Compound & Symmetry & Functional & Result & experimental value \\
\hline
triclinic K$_{4}$MnO$_{4}$ & P-1 & HSE06, on the structure from r²SCAN & ε$_{∞}$ 2.80 & - \\
trigonal La$_{3}$Sb$_{2}$S(01-13) surface & P-3m1 & r²SCAN+rVV10 & vacuum work function 3.06 eV & - \\
tetragonal MgBeSn$_{2}$P$_{4}$ & I-4 & r²SCAN & bulk modulus B$_{0}$ 70 GPa & - \\
perovskite CaMoO$_{3}$ & - & r²SCAN+U & cell volume per atom 12.0 A^3/atom & volume = 11.84 Å³/atom (diffraction) \\
trigonal Ba$_{3}$Pt$_{2}$Zn$_{2}$As$_{4}$(01-14) surface & P-3m1 & r²SCAN & vacuum work function 3.68 eV & - \\
orthorhombic Co$_{3}$Al$_{2}$B$_{2}$ & Cmmm & r²SCAN, harmonic & highest phonon frequency calculated with r2SCAN 878 1/cm; minimum r2SCAN phonon frequency at cell-doubling zone-boundary points (negative if imaginary) 72 1/cm; upper-to-lower edge frequency ratio of the lowest phonon band gap (r2SCAN, 1 if no gap) 1.13; harmonic ρc_v(298 K) from r2SCAN 3.348 MJ/(m³·K) & - \\
tetragonal BeInAlTe$_{4}$ & I-4 & DD-r²SCANH with spin-orbit coupling & calculated band gap 1.73 eV & - \\
Ca2PF & Pmmn & r²SCAN & magnetic moment per atom 0.00 μ_B/atom & - \\